At the DFT (r2SCAN) level, a neutral Ga vacancy (7-fold site) in HfV6Ga6 in Immm (26-atom cell) shows a density of states within about 0.4 eV of the Fermi level of 0.791 states/eV per atom.
According to hybrid DFT (HSE06), Mg2ScNbO6 in R3 has a computed widest gap near the Fermi level of 5.499 eV and a computed gap between filled and empty levels of 5.499 eV.
At the DFT (r2SCAN) level, Mg replacing Ag in Ca2AgAl7 in P4mm, tetragonal (1/4 substitution) shows a density of states within about 0.4 eV of the Fermi level of 0.232 states/eV per atom.
According to DFT-PBEsol, the (010) surface of MgHgZnTe3 in Cm (4.5 Å film) has a surface energy of 0.24 J/m2.
According to DFT (LDA), the (010) facet of Nb5Mo in Cmmm, orthorhombic (6.8 Å thick film) (remark: doubtful: it includes the strain energy of another functional's geometry) has a surface energy of 2.66 J/m2.
According to DFT-PBEsol, the (100) facet of PbFCl-type GdOCl (5.8 Å thick film) has an electron affinity of 2.98 eV.
At the SevenNet-l3i5 (machine-learned potential) level, the (11-20) facet of RuNi2Cu in P-6m2, hexagonal (3.8 Å thick film) shows a surface energy of 2.06 J/m2.
According to PET-OMat-S (machine-learned potential), the (100) facet of Rh5Ge2Si in Pbam, orthorhombic (13.4 Å thick film) has a surface energy of 1.53 J/m2.
According to DFT (r2SCAN), the (001) facet of La4GeSb in P21/m, monoclinic (8.6 Å thick film) has a work function of 3.49 eV.
According to DFT-PBEsol, Cu5Si in P-62m, hexagonal has a density of states within about 0.4 eV of the Fermi level of 0.329 states/eV per atom.
According to PET-MAD-S 1.6 (machine-learned potential), InS in I4/mcm, tetragonal has a volume of 25.6 Å³/atom. Experiment gives InS (Pnnm) a volume of 23.29 Å³/atom (diffraction).
According to hybrid DFT (HSE06), the (110) facet of CoPd3 in P4/mmm, tetragonal (7.6 Å thick film) has a computed band gap of 0.00 eV.
At the DFT (r2SCAN) level, Sn replacing Ga in TiIr2Ga in P4/mmm, tetragonal (1/8 substitution) shows a lattice constant a of 4.089 Å, a lattice constant c of 3.484 Å, a mean distance from the doped site to its 12 nearest neighbours of 2.808 Å and a change in volume per atom of 1.381 %.
At the hybrid DFT (HSE06) level, a (110)-cut slab of Ru3Ir2NiAl2 (film thickness ~8 Å, plane indexed on the ordered lattice) shows a density of states within about 0.2 eV of the Fermi level of 0.730 states/eV per atom.
At the DFT-PBEsol level, a neutral missing Ti atom (site 2 of 3) in ZrTi5C6 in P-3m1, trigonal (48-atom simulation cell) (remark: doubtful: the cell's symmetry or starting geometry may have kept it from a lower structure) shows a density of states within about 0.4 eV of the Fermi level of 0.246 states/eV per atom.
At the DFT (LDA) level, Ca2Mg3Ga in R-3m, rhombohedral shows a density of states within about 0.4 eV of the Fermi level of 0.605 states/eV per atom.
At the DFT-PBEsol level, Sc2Hf3Zr3N8 in Fmmm, orthorhombic shows a formation energy of -2.04 eV/atom.
At the DFT (LDA) level, the (11-20) facet of BaSbAsO6 in P312, trigonal (7.7 Å thick film) shows an electron affinity of 4.49 eV.
According to DFT (r2SCAN), CuMoO4 in Cmcm, orthorhombic has a magnetic moment of 0.17 μB/atom.
According to r2SCAN+rVV10, HfV3In2C2 in P3m1, trigonal has a formation energy of -0.52 eV/atom.
According to hybrid DFT (HSE06), a neutral Pt vacancy (next to 6 Ca and 3 Sn) in CaPtSn in P31m (27-atom cell, from the pure elements) (remark: doubtful: it includes the strain energy of another functional's geometry) has a formation energy of 1.91 eV.
According to DFT (LDA), the (100) facet of Bi2S2Se in Immm, orthorhombic (12.2 Å thick film) has an ionization potential of 5.35 eV.
At the WC level, Ba replacing Rb in Rb2KVOF5 in I4mm, tetragonal (1/6 substitution) shows a net spin moment of the cell of 4 μB and a largest spin moment on one atom of 0.977 μB.
According to DFT-PBEsol, F replacing O in Cs3PtO4 in I4/mmm, tetragonal (1/16 substitution) has a substitution energy of -2.45 eV.